Formula  Symmetry  Functional  Result  observed
ZnWO4  P2/c  HSEsol  volume per atom 11 A^3/atom  volume 11.07 Å³/atom (293 K, diffraction)
body-centered orthorhombic BeH2  -  vdW-DF-cx  formation energy from the elements -0.1 eV per atom  BeH2 (phase not stated): formation enthalpy -19.05 kJ/mol (298 K)
HoMnO3  P63cm  vdW-DF2  volume per atom 13 A^3/atom  volume 12.43 Å³/atom (diffraction)
omega-WB2  -  AM05  bulk modulus B 342 GPa  bulk modulus 349 GPa (powder, ultrasonic)
rock-salt HfN  Fm-3m  vdW-DF3-opt2  shear modulus of a randomly oriented polycrystal 160 GPa; orientation-averaged Young's modulus 405 GPa; isotropic transverse contraction ratio 0.263; C11 628 GPa; C12 114 GPa; C13 114 GPa  shear modulus 202 GPa (cubic), Young's modulus 420 GPa (ceramic, 298 K, stoichiometric, porosity unknown), Poisson's ratio 0.25 (cubic), C11 679 GPa (295 K, neutron scattering), C12 119 GPa (295 K, neutron scattering)
BaNiF4  Cmc2_1  PBE+U  lattice parameter a 4.205 Å; cell parameter along the b axis 14.910 Å; lattice parameter c 5.910 Å  a = 4.159, b = 14.492, c = 5.808 Å (296 K, diffraction, on the paper's own axes)
cubic Laves phase LaAl2  Fd-3m  HSE06+D3  shear modulus of a randomly oriented polycrystal 55.2 GPa; orientation-averaged Young's modulus 134 GPa; isotropic transverse contraction ratio 0.216; C11 168 GPa; C12 33.9 GPa; C13 33.9 GPa  C11 144 GPa
CrB-type NiB  -  optB88-vdW  lattice parameter a 2.982 Å; cell parameter along the b axis 7.343 Å; lattice parameter c 2.976 Å  a = 2.93 Å (oC8, on the paper's own axes)
Bi12TiO20  I23  rVV10  shear modulus of a randomly oriented polycrystal 31.4 GPa; orientation-averaged Young's modulus 80.0 GPa; isotropic transverse contraction ratio 0.275; C11 120 GPa; C12 28.8 GPa; C13 28.8 GPa  C11 112 GPa (295 K, piezoelectric resonance), C12 28 GPa (295 K)
geikielite (MgTiO3)  -  PET-MAD, Reuss's bound at 300 K, on a structure that the potential relaxed and DFT didn't  bulk modulus B 155 GPa  bulk modulus 161 GPa (single crystal, high-pressure single-crystal X-ray diffraction)
CePt2  Fd-3m  r2SCAN  volume per atom 19 A^3/atom  -
Ba6SbB3S12  P2_1/c  vdW-DF3-opt2  calculated minimum direct energy gap 2.47 eV  -